Simulation summary

When trigonal Hg6SSeTe4 (No. 156) is calculated with PBEsol, the theoretical bandgap energy is 0.0 eV.
We ran r²SCAN on rhombohedral VNbCN (No. 166) and found that its theoretical bandgap energy is 0.0 eV.
We ran M06-SX on hexagonal RbSrCO3F (No. 187) and found that its theoretical bandgap energy is 6.2 eV.
When rhombohedral Mg2Cd2HgTe5 (No. 160) (-2.4% biaxial strain in the (0001) plane) is calculated with LDA, the theoretical bandgap energy is 0.4 eV.
When rhombohedral RbYS2 (No. 166) is calculated with HSE06, the theoretical bandgap energy is 3.3 eV. When RbYS2 (R-3m) is measured, the optical gap is 4.04 eV (at room temperature, from photoluminescence excitation spectra, on an Eu-doped single crystal).
We ran HSE06 on orthorhombic Mo2PtNi (No. 25) and found that its theoretical bandgap energy is 0.0 eV.
When Sc2GaAl3N6 (P3m1) is calculated with optB86b-vdW, the theoretical bandgap energy is 1.1 eV.
We ran WC on orthorhombic TaB2 (tantalum diboride) (No. 59) and found that its theoretical bandgap energy is 0.0 eV. In experiments on TaB2 (P6/mmm), the band gap is 0 eV (metallic, no gap).
When BaLaTe2 (P4/mmm) is calculated with LAK, the theoretical bandgap energy is 0.0 eV.
We ran HSE06+D3 on orthorhombic CS2 (carbon disulfide) (No. 64) (at 6 GPa) and found that its theoretical bandgap energy is 2.9 eV.
When In4Al2PSb5 (P3m1) (+1.5% biaxial strain in the (0001) plane) is calculated with r2SCAN+SOC (remark: doubtful: so small a gap may close between the k-points), the theoretical bandgap energy is 0.0 eV.
We ran r²SCAN on rhombohedral La2CaSnO6 (No. 148) and found that its theoretical bandgap energy is 4.8 eV.
When monoclinic Ir2SeSF2 (No. 6) is calculated with r2SCAN+rVV10, the theoretical bandgap energy is 1.4 eV.
We ran HSE06 on Ba2V3O9 (P21) and found that its theoretical bandgap energy is 2.9 eV.
When tetragonal Sr2CaZn (No. 99) is calculated with HISS, the theoretical bandgap energy is 0.0 eV.
We ran HISS on orthorhombic Zr3NiO (No. 63) (+1% biaxial strain in the (001) plane) and found that its theoretical bandgap energy is 0.0 eV.
When cubic Mo6PtIr (No. 200) is calculated with r²SCAN, the theoretical bandgap energy is 0.0 eV.
When orthorhombic Cu2GeS2Te (No. 44) (+2% uniaxial strain along [010]) is calculated with HSE12s, the theoretical bandgap energy is 1.1 eV.
We ran HSE06 on SrAg2GaSn (I4mm) (on the lattice of SrAg2GaGe) and found that its theoretical bandgap energy is 0.0 eV.
When tetragonal HfTi2Pt4P4 (No. 121) is calculated with r²SCAN, the theoretical bandgap energy is 1.0 eV.
When tetragonal HfIn2Ga (No. 119) (on the lattice of HfIn2Al) is calculated with HSE06, the theoretical bandgap energy is 0.0 eV.
When rhombohedral KCuF2 (No. 166) is calculated with DD-r2SCANH, the theoretical bandgap energy is 6.4 eV.
We ran HSE06 on tetragonal Sc3Ir2In (No. 123) and found that its theoretical bandgap energy is 0.0 eV.
We ran MS2 on orthorhombic WTiRu2C4 (No. 25) and found that its theoretical bandgap energy is 0.0 eV.